Simulation summary

Calculations on K₂PbSnSb₂ (No. 156) (keeping the K₂PbSnAs₂ lattice) with HSE12s yield a calculated smallest direct gap of 1.228 eV.
Calculations on K₄AgCl₅ (No. 166) with HSE06 yield a calculated smallest direct gap of 4.447 eV, an elastic constant C11 of 23.94 GPa, an elastic constant C12 of 23.35 GPa, an elastic constant C13 of 15.63 GPa, an elastic constant C33 of 30.71 GPa and an elastic constant C44 of 9.92 GPa.
Calculations on Zr₃GeO₈ (No. 215) (keeping the Zr₃SnO₈ lattice) with GW (G0W0@LDA) yield a calculated smallest direct gap of 5.553 eV.
With HSE06, we obtain for chalcopyrite ZnGeP₂ a calculated smallest direct gap of 2.066 eV. When ZnGeP2 (I-42d) is measured, the smallest direct gap is 2.37 eV (chalcopyrite, 300 K, A transition, pseudodirect material).
With B3PW91, we obtain for Cs₃RbNa₂As₂ (No. 156) (keeping the Cs₃RbNa₂P₂ lattice) a calculated smallest direct gap of 1.310 eV.
Calculations on AlB₄N₅ (No. 44) with HSE06 yield a calculated smallest direct gap of 4.739 eV.
Calculations on Sr₂Sb₂O₂S₃ (No. 12) ((001)-plane biaxial strain: +1.2%) with DD-RSH-CAM yield a calculated smallest direct gap of 1.799 eV. As measured, unstrained Sr2Sb2O2S3 (P21/c) has a band gap of 2.44 eV (powder, diffuse reflectance).
With GFN1-xTB (tight binding), we obtain for W₃MoSe₈ (No. 187) ((0001)-plane biaxial strain: +2.4%) (remark: doubtful: it relaxed to a cell whose proportions differ from the given one's by over 8%) a calculated smallest direct gap of 1.078 eV.
Calculations on LiO (P42/mnm) (-3% biaxial strain in the (001) plane, other dimensions held) with HSE06 yield a calculated smallest direct gap of 5.999 eV. When unstrained LiO (P63/mmc) is measured, the optical gap is 3.0 eV (powder, 295 K, UV/Vis diffuse reflectance).
Calculations on calcite CaCO3 (R-3c) with HSE06 yield a calculated smallest direct gap of 7.266 eV.
With rSCAN, we obtain for Rh₄Bi₄Se₃S (No. 146) (uniaxial strain ε = +0.8% along [11-20]) a calculated smallest direct gap of 0.819 eV.
Calculations on Rb₃ClI₂ (No. 164) (keeping the Cs₃ClI₂ lattice) with r2SCAN yield a calculated smallest direct gap of 4.098 eV.
With PBE0, we obtain for Sn₆Si₃Ge (No. 160) a calculated smallest direct gap of 0.770 eV.
With HSE12s, we obtain for YInW₂O₈ (No. 164) a calculated smallest direct gap of 5.206 eV.
Calculations on SrHfV₂O₈ (No. 12) (uniaxial strain ε = +0.75% along [001]) with BLYP+U yield a calculated smallest direct gap of 3.446 eV.
Calculations on Ga₂Te₅ (No. 87) with PBE0-1/3 yield a calculated smallest direct gap of 2.818 eV. Measurements on Ga2Te5 (I4/m) find a smallest direct gap of 1.36 eV (film, optical absorption corrected for scattering).
With evGW@r²SCAN, we obtain for Sc₂GaAlN₄ (No. 10) (uniaxial strain ε = -1% along [100]) a calculated smallest direct gap of 2.673 eV.
Calculations on Sn₄MgSe₂Te₃ (No. 160) (keeping the Pb₄MgSe₂Te₃ lattice) with HSE06 yield a calculated smallest direct gap of 0.533 eV.
Calculations on Ca₂MgS₃ (No. 164) with HSE06 yield a calculated smallest direct gap of 4.460 eV.
With DD-RSH-CAM, we obtain for CaHfN₂ (No. 122) a calculated smallest direct gap of 4.145 eV.
With evGW0@r²SCAN, we obtain for Ca₂PtO₄ (No. 65) a calculated smallest direct gap of 3.973 eV.
Calculations on Ba₂SnOS₃ (No. 71) with HSE06 yield a calculated smallest direct gap of 1.667 eV, a hole mass (harmonic mean over directions) of 0.707 m_e, a shear modulus (Hill average) of 31.32 GPa, a Young's modulus (Hill average) of 80.41 GPa, a Poisson's ratio (Hill average) of 0.284 and a longitudinal speed of sound in a polycrystal of 4.570 km/s.
With DD-RSH-CAM, we obtain for HfTi₂SiC₄ (No. 156) ((0001)-plane biaxial strain: -0.8%) a calculated smallest direct gap of 1.429 eV.
With WC, we obtain for TlPbGaF₆ (No. 143) a calculated smallest direct gap of 4.382 eV.